Computed values

Formula	Symmetry	System	Theory	Remark	Magnetic moment per atom [μB per atom]	observed
Rh3Co2Ru2Ti	Pmm2	-	MS0	-	0.5	-
ScMnRuSi2	I-4m2	(100) surface, 7.7 Å film	DFT-PBEsol	-	0.5	-
TlNiGaF6 (11-20)	P312	t_film = 5.2 Å	DFT-PBEsol	-	0.2	-
MoMnGaC	P-3m1	(11-20) surface, 5.9 Å film	r2SCAN+rVV10	-	0.7	-
UNi2As2 (100)	P4/nmm	t_film = 8.3 Å	DFT-PBEsol	-	0.4	-
PtNi3	R-3m	(11-20) surface, 6.5 Å film	DFT-PBEsol	-	0.6	-
MoCr3Rh4 (100)	I4/mmm	t_film = 5.6 Å	DFT-r2SCAN	not the ground state; doubtful	1.1	-
MnRu2As	Fm-3m	(110) surface, 8.4 Å film	DFT-r2SCAN	-	0.8	-
L10 FeNi	P4/mmm	-	mBEEF	-	1.7	Fe0.5Ni0.5 (alloy, Fm-3m): saturation moment per atom 1.69 μB (experimental value quoted from Swartzendruber et al.)
iridium(IV) fluoride (100)	Fdd2	t_film = 7.0 Å	HISS	-	0.5	-
ZrV2SnSe8	C2	-	HSE06+D3(BJ)	-	0.2	-
β-RbCrCl3	C2/m	(100) surface, 12.0 Å film	r2SCAN+rVV10	not the ground state	0.8	-
Mg2Cr2O7	-	(110) film, about 15 Å thick (on the ordered crystal's own axes), with Se for the outermost O	DFT-r2SCAN	-	0.3	-
Mn2Co3PtNi2	Cmmm	-	r2SCAN+rVV10	-	1.8	-
orthorhombic gadolinium orthoaluminate (100)	-	t_film = 10.6 Å	EV93	-	1.4	-
zircon-type dysprosium orthovanadate	-	-	DFT-r2SCAN	-	0.8	-
CoNi3Cu4 (11-20)	R3m	t_film = 6.2 Å	DFT-PBEsol	-	0.4	-
PdCo2NiGe2	P3m1	-	PBEsol+SOC	-	0.1	-
Zr2TiGa2 (100)	P4/mbm	t_film = 10.5 Å	r2SCAN+D3(BJ)-ATM	-	0.5	-
nickel tungsten oxide (010)	P21/c	t_film = 7.0 Å	vdW-DF-cx	-	0.3	-
CeCuOS	P4/nmm	-	DFT-HSE06	-	0.2	-
WRu5	-	(10-10)-oriented film, ~8 Å thick ({11-20} of the parent hexagonal lattice), outermost Ru replaced by Co	DFT-r2SCAN	-	0.7	-
Fe4Co	P-3m1	(10-10) surface, 4.2 Å film	DFT-r2SCAN	-	2.7	-
MnNiF6	R-3	(11-20) surface, 7.4 Å film	LDA+U	-	0.7	-
RhNi3	P63/mmc	-	DFT-PBEsol	-	0.8	-
TaWCo4	P63mc	(10-10) surface, 4.0 Å film	r2SCAN+rVV10	-	1.2	-
Co3Pd	P-6m2	-	optPBE-vdW	-	1.3	-
CuMnBiSe3 (010)	P21/m	t_film = 3.9 Å	DFT-HSE06	not the ground state	0.8	-
Mn2Ni4Zn3	C2/m	-	AM05	-	0.8	-
ordered Ba0.5Sr0.5LaVO4	Amm2	-	DFT-r2SCAN	-	0.3	-
CoCu5Al	I4mm	-	DFT-PBEsol	-	0.2	-
BaFeSi3	I4mm	(100) surface, 10.6 Å film	DFT-HSE06	-	0.5	-